DFT results

- monoclinic V<sub>2</sub>LiO<sub>4</sub> (space group P2/m, #10): vdW-DF E<sub>f</sub> -2.51 eV atom⁻¹
- LuAg2FeO4 (space group C2/m): SevenNet-0 (machine-learned potential) lowest ω<sub>opt</sub>(Γ) (< 0 if imaginary) 61.66 cm^-1
- trigonal Bi<sub>2</sub>Mg<sub>2</sub>Ca (space group P-3m1, #164): PBEsol lattice parameter a 4.733 Å, cell length c 7.603 Å, D<sub>calc</sub> 5.705 g cm⁻³, mean NN distance 2.987 Å [experiment: a = 4.724 Å (trigonal CaAl2Si2-type, 300 K, powder XRD), density = 5.8 g/cm³ (Al2CaSi2 type, direct density measurement)]
- HfZr2CN2 (space group I4mm): PBEsol theoretical electronic band gap 0.00 eV
- hexagonal aluminium nitride (space group P6<sub>3</sub>/mmc, #194), relaxed from the NiAs structure type: PBE theoretical electronic band gap 4.73 eV [experiment: AlN (P63mc): band gap = 6.0 eV (direct)]
- monoclinic CuP<sub>2</sub>VSe<sub>6</sub> (space group C2, #5): rSCAN electron spin polarization in an energy window around E<sub>F</sub> 96.35 %, largest on-site spin moment 2.140 Bohr magnetons
- L11 PtCo, ε_[0001] = -3%, uniaxial: SevenNet-0 (machine-learned potential) V/N 13.5 Å³/atom [experiment: unstrained PtCo (P4/mmm): volume = 13.34 Å³/atom (diffraction)]
- Ba2HfNbO6 (space group P4/mmm): PBEsol average DOS within approximately ±0.2 eV of the Fermi level 0.232 states/eV per atom, Voigt–Reuss–Hill shear modulus 101.4 GPa, Young's modulus E in the Hill approximation 255.9 GPa, elastic stiffness c11 355.8 GPa, elastic stiffness c12 90.87 GPa, elastic stiffness c13 94.79 GPa
- rhombohedral AlMg (space group R-3m, #166): PBEsol lowest ω<sub>opt</sub>(Γ) (< 0 if imaginary) 152.6 cm^-1
- tetragonal AlIn<sub>2</sub>P<sub>3</sub> (space group I-4m2, #119), at the lattice parameters of In<sub>2</sub>AlAs<sub>3</sub>: PBEsol mean NN distance 2.553 Å, mean distance d<sub>avg</sub> of the 4 nearest atoms from the P site 2.577 Å
- NaLiAu2Ge2 (space group Imm2): r2SCAN d<sub>max</sub> from Li to its first coordination shell 3.715 Å
- trigonal Zn<sub>3</sub>Cd<sub>3</sub>TeS<sub>2</sub>Se<sub>3</sub> (space group P31m, #157): GLLB-SC electron band mass 0.12 m_0
- W3MoSe12 (space group P4), at 2 GPa: PBE+D3(BJ) lattice parameter a 6.226 Å, cell length c 10.51 Å, D<sub>calc</sub> 6.504 g cm⁻³, mean NN distance 2.353 Å, shortest W–X distance (X in the first shell) 2.253 Å, d<sub>max</sub> from W to its first coordination shell 2.456 Å
- Pt2Pd2GeSi3 (space group Pm): optB88-vdW average DOS within approximately ±0.2 eV of the Fermi level 0.259 states/eV per atom
- tetragonal TiTaHf<sub>2</sub>O<sub>8</sub> (space group P-4m2, #115): r2SCAN (remark: doubtful) average DOS within approximately ±0.4 eV of the Fermi level 0.272 states/eV per atom, electron spin polarization in an energy window around E<sub>F</sub> 44.08 %
- tetragonal Ga<sub>3</sub>Te<sub>2</sub>S (space group I4/mmm, #139), at 3 gigapascals: r2SCAN (remark: doubtful) cell length c 17.32 Å